{"formula": "triclinic C₁₀H₂₄Cu₂N₄O₈", "sg": "P-1, triclinic", "case": "at p = 1 GPa", "xc": "r²SCAN+D3(BJ)", "remark": "not the ground state; doubtful: two programs disagree under rVV10", "cell parameter along the b axis [Å]": 8.073, "c lattice constant [Å]": 8.069}
{"formula": "monoclinic zinc mercury phosphide (ZnHg₃P₈)", "sg": "C2/m, monoclinic", "case": "under biaxial strain of +0.75% in the (100) plane", "xc": "r²SCAN+D3(BJ)", "cell parameter along the b axis [Å]": 6.623, "average distance from each atom to its closest neighbor [Å]": 2.287, "shortest bond length from Hg to its first coordination sphere [Å]": 2.473, "longest Hg–neighbour distance in the first coordination sphere [Å]": 2.485}
{"formula": "monoclinic silver copper oxide (AgCuO₂)", "sg": "P2₁/c, monoclinic", "xc": "DFT-r2SCAN", "cell parameter along the b axis [Å]": 3.267, "c lattice constant [Å]": 5.121, "mass density [g/cm^3]": 7.302, "average distance from each atom to its closest neighbor [Å]": 1.934, "conventional unit cell angle β [degrees]": 108.4}
{"formula": "C7H8N4S", "sg": "P21", "xc": "r²SCAN+D3(BJ)", "cell parameter along the b axis [Å]": 5.407, "c lattice constant [Å]": 17.17, "mass density [g/cm^3]": 1.504, "average distance from each atom to its closest neighbor [Å]": 1.190, "conventional unit cell angle β [degrees]": 91.65}
{"formula": "monoclinic C₂₀H₂₈Br₂O₄", "sg": "P2₁/c, monoclinic", "xc": "rVV10", "cell parameter along the b axis [Å]": 13.87, "c lattice constant [Å]": 11.19, "mass density [g/cm^3]": 1.611, "average distance from each atom to its closest neighbor [Å]": 1.203, "conventional unit cell angle β [degrees]": 110.6}
{"formula": "triclinic C₂H₈ClN₅O", "sg": "P-1, triclinic", "xc": "HSE06+D3", "cell parameter along the b axis [Å]": 6.155, "c lattice constant [Å]": 8.748, "mass density [g/cm^3]": 1.572, "average distance from each atom to its closest neighbor [Å]": 1.138, "shortest bond length from O to its first coordination sphere [Å]": 0.973, "longest O–neighbour distance in the first coordination sphere [Å]": 0.980}
{"formula": "orthorhombic Cd-Ag-Zn compound Cd₃Ag₂Zn", "sg": "Cmmm, orthorhombic", "xc": "DFT-r2SCAN", "remark": "doubtful", "cell parameter along the b axis [Å]": 13.02, "c lattice constant [Å]": 7.943, "average distance from the Cd site to its 12 nearest neighbors [Å]": 2.971}
{"formula": "monoclinic copper oxide (CuO)", "sg": "C2/m, monoclinic", "xc": "DFT-r2SCAN", "cell parameter along the b axis [Å]": 2.815, "c lattice constant [Å]": 5.559, "mass density [g/cm^3]": 6.673, "conventional unit cell angle β [degrees]": 115.7, "experiment": "CuO (C2/c): density = 6.48 g/cm³"}
{"formula": "monoclinic C₈H₁₀N₂O₃", "sg": "Cc, monoclinic", "case": "at p = 4 GPa", "xc": "r²SCAN+D3(BJ)", "remark": "doubtful: two programs disagree under rVV10", "cell parameter along the b axis [Å]": 7.859, "c lattice constant [Å]": 7.416, "experiment": "C8H10N2O3 (Cc): a = 14.15, b = 9.285, c = 8.108 Å (single crystal, 223 K, single-crystal X-ray diffraction, on the paper's own axes)"}
{"formula": "orthorhombic C₆H₁₃ClN₂", "sg": "Cmc2₁, orthorhombic", "case": "at p = 1 GPa", "xc": "r²SCAN+D3(BJ)", "cell parameter along the b axis [Å]": 10.03, "c lattice constant [Å]": 9.596, "mass density [g/cm^3]": 1.489, "average distance from each atom to its closest neighbor [Å]": 1.143, "shortest bond length from H to its first coordination sphere [Å]": 1.054, "longest H–neighbour distance in the first coordination sphere [Å]": 1.090, "experiment": "C6H13ClN2 (Cmc21): a = 7.263, b = 10.065, c = 10.079 Å (120 K, diffraction, on the paper's own axes)"}
{"formula": "monoclinic CH₅NO₂", "sg": "Pc, monoclinic", "xc": "HSE06+D3", "cell parameter along the b axis [Å]": 4.629, "c lattice constant [Å]": 8.979, "mass density [g/cm^3]": 1.350, "average distance from each atom to its closest neighbor [Å]": 1.099, "conventional unit cell angle β [degrees]": 89.56, "shortest bond length from C to its first coordination sphere [Å]": 1.104, "experiment": "a = 3.775, b = 4.674, c = 9.095 Å (single crystal, 200 K, single-crystal X-ray diffraction, on the paper's own axes)"}
{"formula": "Au3Ag2Zn", "sg": "Cmmm", "xc": "DFT-r2SCAN", "remark": "doubtful", "cell parameter along the b axis [Å]": 12.48, "c lattice constant [Å]": 7.861}
{"formula": "triclinic Cd₃GeO₄", "sg": "P1, triclinic", "xc": "DFT-r2SCAN", "remark": "doubtful: two programs disagree under PBEsol", "cell parameter along the b axis [Å]": 5.346}
{"formula": "orthorhombic CO₂", "sg": "Pnma, orthorhombic", "case": "at p = 2 GPa", "xc": "HSE06+D3", "remark": "doubtful: two programs disagree under rev-vdW-DF2", "cell parameter along the b axis [Å]": 4.986}
{"formula": "monoclinic strontium ruthenium iron oxide (Sr₂RuFeO₆)", "sg": "C2/m, monoclinic", "case": "+0.5% axial strain in the [100] direction", "xc": "DFT-HSE06", "cell parameter along the b axis [Å]": 5.525, "c lattice constant [Å]": 5.567, "mass density [g/cm^3]": 5.903, "average distance from each atom to its closest neighbor [Å]": 2.068, "shortest bond length from O to its first coordination sphere [Å]": 1.937, "longest O–neighbour distance in the first coordination sphere [Å]": 2.004}
{"formula": "orthorhombic SiClF₃", "sg": "Cmc2₁, orthorhombic", "case": "at p = 3 GPa", "xc": "r²SCAN+D3(BJ)", "cell parameter along the b axis [Å]": 9.682, "c lattice constant [Å]": 4.561, "mass density [g/cm^3]": 2.693, "average distance from each atom to its closest neighbor [Å]": 1.647, "average distance from the Si site to its 3 nearest neighbors [Å]": 1.565}
{"formula": "orthorhombic Au-Cu compound Au₂Cu", "sg": "Cmcm, orthorhombic", "xc": "DFT-r2SCAN", "remark": "doubtful: two programs disagree under PBEsol", "cell parameter along the b axis [Å]": 12.36, "c lattice constant [Å]": 4.168, "longest Au–neighbour distance in the first coordination sphere [Å]": 3.026}
{"formula": "monoclinic C₄H₄O₂", "sg": "P2₁, monoclinic", "xc": "HSE06+D3", "cell parameter along the b axis [Å]": 7.062, "c lattice constant [Å]": 7.630, "mass density [g/cm^3]": 1.371, "average distance from each atom to its closest neighbor [Å]": 1.124, "conventional unit cell angle β [degrees]": 101.3, "experiment": "a = 3.942, b = 7.11, c = 7.878 Å (single crystal, 298 K, single-crystal X-ray diffraction, on the paper's own axes)"}
{"formula": "orthorhombic AlGaNSb", "sg": "Pmn2₁, orthorhombic", "xc": "r²SCAN+D3(BJ)", "remark": "doubtful: the cell's symmetry or starting geometry may have kept it from a lower structure", "cell parameter along the b axis [Å]": 9.108, "c lattice constant [Å]": 5.238, "mass density [g/cm^3]": 5.169}
{"formula": "orthorhombic Ba-Ca-Au compound Ba₂CaAu", "sg": "Pmmn, orthorhombic", "xc": "DFT-r2SCAN", "cell parameter along the b axis [Å]": 11.32, "c lattice constant [Å]": 7.447, "mass density [g/cm^3]": 4.737, "average distance from each atom to its closest neighbor [Å]": 3.168, "shortest bond length from Ca to its first coordination sphere [Å]": 2.955, "longest Ca–neighbour distance in the first coordination sphere [Å]": 2.955}
{"formula": "Cs2GeF2Br2Cl2", "sg": "Fmmm", "xc": "DFT-HSE06", "cell parameter along the b axis [Å]": 10.45, "c lattice constant [Å]": 10.71, "mass density [g/cm^3]": 3.549, "average distance from each atom to its closest neighbor [Å]": 2.476}
{"formula": "orthorhombic vanadium sulfide (VS)", "sg": "Pnma, orthorhombic", "case": "+1.6% axial strain in the [100] direction", "xc": "DFT-r2SCAN", "remark": "doubtful", "cell parameter along the b axis [Å]": 3.195, "experiment": "VS (Pnma): a = 5.854, b = 3.31, c = 5.825 Å (diffraction, on the paper's own axes)"}
{"formula": "C6H4N2Se", "sg": "P21/c", "xc": "r²SCAN+D3(BJ)", "remark": "doubtful: two programs disagree under rVV10", "cell parameter along the b axis [Å]": 7.736}
{"formula": "orthorhombic iridium platinum nickel silicide (Ir₂PtNiSi₄)", "sg": "Amm2, orthorhombic", "xc": "DFT-r2SCAN", "remark": "doubtful", "cell parameter along the b axis [Å]": 5.940}
{"formula": "C16H30Si2", "sg": "P-1", "xc": "r²SCAN+D3(BJ)", "cell parameter along the b axis [Å]": 8.803, "mass density [g/cm^3]": 1.071, "average distance from each atom to its closest neighbor [Å]": 1.151, "shortest bond length from Si to its first coordination sphere [Å]": 1.869, "longest Si–neighbour distance in the first coordination sphere [Å]": 1.889, "experiment": "a = 6.363, b = 8.963, c = 9.157 Å (single crystal, 178 K, single-crystal X-ray diffraction, on the paper's own axes)"}
{"formula": "monoclinic AgC₅N₆H₃", "sg": "P2₁/c, monoclinic", "xc": "DFT-r2SCAN", "cell parameter along the b axis [Å]": 12.59, "c lattice constant [Å]": 14.50, "mass density [g/cm^3]": 2.621, "average distance from each atom to its closest neighbor [Å]": 1.293, "conventional unit cell angle β [degrees]": 91.02, "shortest bond length from H to its first coordination sphere [Å]": 1.082, "experiment": "a = 3.546, b = 12.373, c = 14.679 Å (single crystal, single-crystal X-ray diffraction, on the paper's own axes)"}
{"formula": "orthorhombic C₂H₂N₂O", "sg": "Pnma, orthorhombic", "xc": "HSE06+D3", "remark": "doubtful: two programs disagree under rVV10", "cell parameter along the b axis [Å]": 5.351, "experiment": "a = 8.519, b = 5.427, c = 7.235 Å (single crystal, 293 K, single-crystal X-ray diffraction, on the paper's own axes)"}
{"formula": "monoclinic SO₂", "sg": "P2₁, monoclinic", "xc": "r²SCAN+D3(BJ)", "cell parameter along the b axis [Å]": 4.351, "c lattice constant [Å]": 6.155, "mass density [g/cm^3]": 2.047, "average distance from each atom to its closest neighbor [Å]": 1.438, "conventional unit cell angle β [degrees]": 101.2, "experiment": "SO2 (phase not stated): density = 1.9 g/cm³"}
{"formula": "monoclinic C₃H₆S", "sg": "P2₁/c, monoclinic", "case": "at p = 3 GPa", "xc": "rVV10", "remark": "doubtful", "cell parameter along the b axis [Å]": 3.796}
{"formula": "monoclinic C₆H₈N₂", "sg": "P2₁/c, monoclinic", "xc": "r²SCAN+D3(BJ)", "cell parameter along the b axis [Å]": 4.882, "c lattice constant [Å]": 10.63, "mass density [g/cm^3]": 1.316, "average distance from each atom to its closest neighbor [Å]": 1.150, "conventional unit cell angle β [degrees]": 105.9, "shortest bond length from N to its first coordination sphere [Å]": 1.331}
{"formula": "monoclinic C₅H₈NO₃PS", "sg": "P2₁/c, monoclinic", "case": "at p = 1.5 GPa", "xc": "r²SCAN+D3(BJ)", "remark": "doubtful: two programs disagree under rVV10", "cell parameter along the b axis [Å]": 10.58, "c lattice constant [Å]": 8.916}
{"formula": "orthorhombic Pd-Au-Ni compound PdAu₅Ni₄", "sg": "Cmmm, orthorhombic", "xc": "DFT-r2SCAN", "remark": "doubtful: two programs disagree under PBEsol", "cell parameter along the b axis [Å]": 18.53}